First-principles data

We ran r²SCAN+rVV10 on CTe2 (Cmce) and found that its E − E(Pa-3) is -13.43 meV atom⁻¹.
We ran OFR2 on Hf2S2Se4Sn (No. 156) (under 1 GPa pressure) and found that its hole effective mass (harmonic mean over directions) is 0.285 m_0.
We ran PET-OMat-S (machine-learned potential) on Co8Ge (No. 139) (remark: without LO-TO splitting) and found that its highest phonon wavenumber at q = 0 (without LO–TO splitting) is 259 cm⁻¹.
When AgGe2Zr (No. 129) is calculated with BEEF-vdW, the calculated bandgap energy is 0.00 eV.
We ran DFT-HSE06 on Ta2SnO6 (C2/c) (at 20 GPa) and found that its maximum distance from Ta to its first-shell neighbors is 2.059 Å and its relative volume variation is -18.48 %.
When CdHgSSe (No. 46) is calculated with DFT-PBEsol, the calculated bandgap energy is 0.00 eV.
We ran HSE06+D3 on BrCN (No. 107) (under 4 GPa pressure) and found that its calculated bandgap energy is 5.37 eV.
We ran SevenNet-0 (machine-learned potential) on B2O7Pb2Si (No. 113) and found that its E_f is -2.11 eV atom⁻¹.
We ran DFT-PBEsol on cubic scandium dodecaboride and found that its V/N is 7.7 Å^3/atom. In experiments on it, the volume is 7.80 Å³/atom (diffraction).
When NbWGe2Si2 (C2/m) (at 2.5 GPa) is calculated with SCAN, the density of states within about 0.2 eV of the Fermi energy is 0.249 states/eV per atom.
When ZrAg6Al (P4/mmm) is calculated with DFT-HSE06, the density of states within about 0.2 eV of the Fermi energy is 0.272 states/eV per atom, the elastic tensor component C11 is 169.2 GPa, the elastic tensor component C12 is 27.09 GPa, the elastic tensor component C13 is 86.36 GPa, the elastic tensor component C33 is 147.0 GPa and the elastic tensor component C44 is 45.63 GPa.
When CoNi2Pd3 (No. 155) is calculated with PBEsol+DMFT, the highest long-lived on-site d-electron moment in the paramagnetic (PM) phase is 1.826 Bohr magnetons and the largest unscreened (instantaneous) d-shell local moment is 1.968 Bohr magnetons.